DFT results

At the DFT-PBEsol level, Co9PtNi2 (space group P4/mmm) (+4.5% biaxial strain in the (001) plane) shows a cell volume per atom of 11.1 Å^3/atom. At the PET-MAD-S 1.6 (machine-learned potential) level, BaB₂ZrO₆ (space group No. 148) (+1% isotropic strain within the (0001) plane) shows a cell volume per atom of 13.2 Å^3/atom. In the lab, unstrained BaB2ZrO6 (R3c) shows a volume of 13.07 Å³/atom (diffraction). At the DFT-PBE level, TbNi₉Ge₂ (space group No. 141) shows a cell volume per atom of 12.7 Å^3/atom. According to DFT-PBE, GeHf₂C₂Sn (space group No. 156) has a cell volume per atom of 19.0 Å^3/atom. At the DFT-PBE level, Li₂AgTl (space group No. 225) shows a cell volume per atom of 18.1 Å^3/atom. At the DFT-PBE level, ScIn₃O₆ (space group No. 146) shows a cell volume per atom of 13.0 Å^3/atom. At the PBE+D3(BJ) level, AgP₂VSe₆ (space group No. 5) shows a cell volume per atom of 22.5 Å^3/atom. Experimentally, it has a volume of 23.35 Å³/atom (diffraction). According to DFT-PBE, zinc selenide (ZnSe) (-1% isotropic strain within the (111) plane) has a cell volume per atom of 23.3 Å^3/atom. In experiments on unstrained ZnSe (F-43m), the volume is 22.76 Å³/atom (diffraction).